Simulation summary

Sr4CaO5 (space group R-3m) / r2SCAN+U ΔSCF, scaled to measurement / estimated energy of the first Ce³⁺ 4f–5d absorption band: 2.39 eV
He2Ba2CuScO4 (space group P4/mmm) / r2SCAN+U ΔSCF, scaled to measurement (remark: in a strongly distorted host) / estimated energy of the first Ce³⁺ 4f–5d absorption band: 2.12 eV
ZnBa2F6 (space group I4/mmm) / r2SCAN+U ΔSCF, scaled to measurement / estimated energy of the first Ce³⁺ 4f–5d absorption band: 4.06 eV
CaYO4B (space group Pnma) / r2SCAN+U ΔSCF, scaled to measurement / estimated energy of the first Ce³⁺ 4f–5d absorption band: 3.02 eV
GdOHS (space group Pnma) / r2SCAN+U ΔSCF, scaled to measurement / estimated energy of the first Ce³⁺ 4f–5d absorption band: 2.99 eV
calcium carbonate (CaCO3) (space group P-1) / PBEsol ΔSCF, scaled to measurement / estimated energy of the first Ce³⁺ 4f–5d absorption band: 3.75 eV
KNa2GdI6 (space group R3) / r2SCAN+U ΔSCF, scaled to measurement / estimated energy of the first Ce³⁺ 4f–5d absorption band: 3.21 eV
LuSeO3Cl (space group Pnma) / r2SCAN+U ΔSCF, scaled to measurement / estimated energy of the first Ce³⁺ 4f–5d absorption band: 3.65 eV